Calculated properties

crystal & space group & case & experiment & functional & remark & result \\
\hline
BiIn$_{2}$SbSe$_{4}$ & P2/m & - & - & DFT (PBEsol) & - & lowest zone-centre optic mode frequency (negative when imaginary) 42.64 cm^-1 \\
CuPdO$_{2}$ & C2/m & - & - & MACE-MPA-0 (machine-learned potential) & without LO-TO splitting & highest Γ-point phonon frequency 550 cm^-1 \\
SrCsAs & P4/nmm & - & - & DFT (r2SCAN) & without LO-TO splitting & highest Γ-point phonon frequency 154 cm^-1 \\
SrPdCuGe2 & I-4m2 & at 16 GPa & - & hybrid DFT (HSE06) & without LO-TO splitting & highest Γ-point phonon frequency 270 cm^-1 \\
ZrAlSiN & P6$_{3}$mc & on the lattice of AlTiSiN & - & DFT (LDA) & doubtful: the average over energy may be far from the value at the Fermi level itself, and can even change the other way & N(E) within ~0.2 eV of E$_{F}$ 0.526 states/eV per atom \\
Zn$_{2}$SeTe & I$\bar{4}$2d & - & - & PET-OMat-S+D3(BJ) (machine-learned potential) & - & compression modulus 55 GPa \\
SrO$_{2}$ & I4/mmm & - & - & AFQMC & - & cohesion energy 4.498 eV/atom \\
SnPb$_{3}$SeS$_{3}$ & Cm & - & - & DFT (PBEsol) & - & isotropic shear modulus μ (Hill approximation) 29.35 GPa; VRH-averaged elastic modulus E 74.97 GPa; Γ-point frequency of the computational cell's topmost phonon branch 213.6 cm^-1; E$_{mix}$ (ref. Pb$_{3}$SnS$_{4}$ and Pb$_{3}$SnSe$_{4}$, both C2/m) 4.252 meV atom⁻¹; ν$_{H}$ 0.277; polycrystalline longitudinal sound velocity 3.597 km s⁻¹ \\
Ga$_{3}$ZrHf$_{2}$ & Cmmm & +0.75% biaxial strain in the (001) plane & - & HISS & - & volume 18 Å3/atom \\
CuInLa$_{2}$ & Fm$\bar{3}$m & - & - & DFT (PBEsol) & - & compression modulus 54 GPa \\
chalcopyrite InAgTe$_{2}$ & - & +0.75% uniaxial strain along [110] & unstrained InAgTe2 (I-42d): volume = 33.02 Å³/atom (diffraction) & PBEsol+D3(BJ) & - & volume 32 Å3/atom \\
RuIr$_{2}$ & Immm & - & - & PET-OMAD-S (machine-learned potential) & - & compression modulus 364 GPa \\
GaAl$_{3}$P$_{2}$AsSb & Pmm2 & - & - & PBEsol+D3(BJ)-ATM+SOC & doubtful & hole effective mass m$_{h}$* harmonically averaged over directions 0.248 m0 \\
Mg$_{3}$Sn$_{3}$S$_{5}$Te & P3m1 & - & - & MACE-MPA-0 (machine-learned potential) & - & heat of formation -0.8 eV/atom \\
AuIn$_{4}$Sb$_{5}$ & Imm2 & - & - & r2SCAN+D3(BJ) & - & calculated E$_{gap}$ 0.0 eV \\
CsIBr$_{2}$ & R$\bar{3}$m & - & - & AM05 & - & hole effective mass m$_{h}$* harmonically averaged over directions 1.303 m0; isotropic shear modulus μ (Hill approximation) 5.28 GPa; VRH-averaged elastic modulus E 13.75 GPa; stiffness matrix element C11 22.33 GPa; stiffness matrix element C12 9.52 GPa \\